Computed values

MACE-MPA-0 (machine-learned potential) run on LaCoZnGa₂ (space group I4̄m2, tetragonal) (remark: without LO-TO splitting) finished: highest-frequency Γ mode without LO–TO splitting = 207 1/cm
PBEsol run on W₂MoCr (space group Fm3̄m, cubic) (remark: without LO-TO splitting) finished: highest-frequency Γ mode without LO–TO splitting = 274 1/cm
r2SCAN run on zircon-type BTaO₄ (remark: without LO-TO splitting) finished: highest-frequency Γ mode without LO–TO splitting = 1004 1/cm
HSE06+D3 run on Ge₃H₁₂GaN (space group R3m, rhombohedral) (remark: without LO-TO splitting) finished: highest-frequency Γ mode without LO–TO splitting = 2200 1/cm
PET-OMat-S (machine-learned potential) run on NbPt (space group Pmma, orthorhombic), +5.4% shear deformation between [010] and [001] (remark: without LO-TO splitting) finished: highest-frequency Γ mode without LO–TO splitting = 198 1/cm
HISS run on LaSeO3F (space group P21/m) (remark: without LO-TO splitting) finished: highest-frequency Γ mode without LO–TO splitting = 916 1/cm
HSE06 run on Pd₄ZnCuAl₂ (space group Cmmm, orthorhombic) (remark: without LO-TO splitting) finished: highest-frequency Γ mode without LO–TO splitting = 286 1/cm
r2SCAN run on LuPd (space group Cmcm, orthorhombic) (remark: without LO-TO splitting) finished: highest-frequency Γ mode without LO–TO splitting = 154 1/cm
rev-vdW-DF2 run on Li₃VTe₄ (space group P4̄3m, cubic) (remark: without LO-TO splitting) finished: highest-frequency Γ mode without LO–TO splitting = 400 1/cm
GFN1-xTB (tight binding) run on TiNbSe4 (space group P2/m), +1% biaxial strain in the (001) plane (remark: doubtful: it relaxed to a cell whose proportions differ from the given one's by over 8%; without LO-TO splitting) finished: highest-frequency Γ mode without LO–TO splitting = 283 1/cm
HSE06 run on zinc-blende CdTe (space group F-43m), +4.5% shear strain between [001] and [110] (remark: without LO-TO splitting) finished: highest-frequency Γ mode without LO–TO splitting = 138 1/cm; vs experiment: unstrained CdTe (F-43m): highest zone-centre phonon 141 cm⁻¹ (Raman scattering)
LDA run on lead dioxide (space group I4₁/amd, tetragonal) (remark: without LO-TO splitting) finished: highest-frequency Γ mode without LO–TO splitting = 655 1/cm; vs experiment: PbO2 (P42/mnm): highest zone-centre phonon 653 cm⁻¹ (Raman)
LDA+U run on zinc-blende ZnSe (space group F-43m), +1.5% uniaxial strain along [110] (remark: without LO-TO splitting) finished: highest-frequency Γ mode without LO–TO splitting = 219 1/cm; vs experiment: unstrained ZnSe (zinc blende, F-43m): highest zone-centre phonon 205 cm⁻¹ (powder, 300 K, Raman scattering)
GFN1-xTB (tight binding) run on WSi₃C₄ (space group Amm2, orthorhombic) (remark: without LO-TO splitting) finished: highest-frequency Γ mode without LO–TO splitting = 746 1/cm
LDA run on CaScCu₂Ga₂ (space group P3̄m1, trigonal) (remark: without LO-TO splitting) finished: highest-frequency Γ mode without LO–TO splitting = 251 1/cm
PET-OMAD-S (machine-learned potential) run on AuIn₂Ag₂Sb (space group R3̄m, rhombohedral) (remark: without LO-TO splitting) finished: highest-frequency Γ mode without LO–TO splitting = 144 1/cm
r2SCAN run on Na₃H₂At (space group I4/mmm, tetragonal), (001) biaxial strain, ε = +1% (remark: without LO-TO splitting) finished: highest-frequency Γ mode without LO–TO splitting = 779 1/cm
r2SCAN run on Rb2PdH6 (space group Fm-3m) (remark: without LO-TO splitting) finished: highest-frequency Γ mode without LO–TO splitting = 1967 1/cm
PBEsol run on Ca₂LaCu (space group P4mm, tetragonal) (remark: without LO-TO splitting) finished: highest-frequency Γ mode without LO–TO splitting = 162 1/cm
LDA run on ScAgIn₂ (space group Fm3̄m, cubic) (remark: without LO-TO splitting) finished: highest-frequency Γ mode without LO–TO splitting = 200 1/cm
SevenNet-0 (machine-learned potential) run on Na₃La₃S₃Te₂Se (space group Cm, monoclinic) (remark: without LO-TO splitting) finished: highest-frequency Γ mode without LO–TO splitting = 200 1/cm
PBEsol run on W7Ge (space group Pm-3) (remark: without LO-TO splitting) finished: highest-frequency Γ mode without LO–TO splitting = 259 1/cm
r2SCAN run on Ti₂CoH₂ (space group I4/mmm, tetragonal) (remark: without LO-TO splitting) finished: highest-frequency Γ mode without LO–TO splitting = 1316 1/cm
SevenNet-0 (machine-learned potential) run on HfSi₃C₄ (space group P4̄m2, tetragonal) (remark: without LO-TO splitting) finished: highest-frequency Γ mode without LO–TO splitting = 824 1/cm
PBEsol run on ScBi₂SbS₆ (space group P1, triclinic) (remark: without LO-TO splitting) finished: highest-frequency Γ mode without LO–TO splitting = 331 1/cm
PBEsol run on Mg2AgInSe4 (space group I-42m), at 4 GPa (remark: without LO-TO splitting) finished: highest-frequency Γ mode without LO–TO splitting = 314 1/cm
HSE06+D3(BJ) run on CdI2-type silicon disulfide (space group P3̄m1, trigonal) (remark: without LO-TO splitting) finished: highest-frequency Γ mode without LO–TO splitting = 601 1/cm; vs experiment: SiS2 (bulk chain structure of edge-sharing tetrahedra, Ibam): highest zone-centre phonon 630 cm⁻¹ (Raman)
r2SCAN+D3(BJ) run on PbBrI (space group R3̄m, rhombohedral), (0001) biaxial strain, ε = -1% (remark: without LO-TO splitting) finished: highest-frequency Γ mode without LO–TO splitting = 137 1/cm
PET-OMat-S (machine-learned potential) run on NaScS₂ (space group P3̄m1, trigonal) (remark: without LO-TO splitting) finished: highest-frequency Γ mode without LO–TO splitting = 347 1/cm
PBEsol run on rock-salt tin arsenide (space group Fm3̄m, cubic), under an applied pressure of 1 GPa (remark: without LO-TO splitting) finished: highest-frequency Γ mode without LO–TO splitting = 101 1/cm
LDA run on chalcopyrite zinc tin phosphide (space group I4̄2d, tetragonal), +1.6% uniaxial strain parallel to [001] (remark: without LO-TO splitting) finished: highest-frequency Γ mode without LO–TO splitting = 358 1/cm
PET-OMat-S+D3(BJ) (machine-learned potential) run on SrCa₂Bi₂ (space group P3̄m1, trigonal) (remark: without LO-TO splitting) finished: highest-frequency Γ mode without LO–TO splitting = 177 1/cm